Computed values

Formula & Symmetry & Case & Functional & Average electron effective mass [m0] & measured \\
\hline
Ga3AlPSb3 & Pmm2 & - & DFT-r2SCAN & 0.15 & - \\
zinc-blende CdSe & F-43m & +1.6% biaxial strain in the (110) plane & AM05 & 0.05 & CdSe (F-43m): electron mass 0.119 m_e (film, doped, 10.5 nm, 4.2 K, cyclotron resonance) \\